[r²SCAN] Ni₂Cu (space group P-3m1): incompressibility = 197 GPa
[r²SCAN] La2AuZnSi2 (space group P-6m2): incompressibility = 86 GPa
[optB86b-vdW] LaAuSb₂ (space group P4/nmm): incompressibility = 71 GPa
[r²SCAN] MgTiNiRh (space group F-43m): incompressibility = 153 GPa
[optB86b-vdW] rock-salt YSb (space group Fm-3m): incompressibility = 64 GPa; vs measured: bulk modulus 66 GPa (NaCl type)
[r²SCAN] Ti₂FeCo₃ (space group R-3m): incompressibility = 164 GPa
[r²SCAN] SrNiN (space group P4₂/mmc): incompressibility = 102 GPa
[r²SCAN] Cr₄GeC₂As (space group P-6m2): incompressibility = 136 GPa
[vdW-DF-cx] MgCu₂ Laves phase: incompressibility = 98 GPa; vs measured: bulk modulus 88 GPa (single crystal, 300 K, adiabatic, from single-crystal elastic constants)
[r2SCAN+U] Ba₃NiO₄ (space group R-3): incompressibility = 77 GPa
[r²SCAN] FeAl₂Si₂ (space group C2/m): incompressibility = 138 GPa
[LDA, Reuss's bound, as under hydrostatic pressure] alpha-GeTe: incompressibility = 45 GPa; vs measured: bulk modulus 38.7 GPa (rhombohedral, ceramic, 300 K, derived from ultrasonic sound velocities)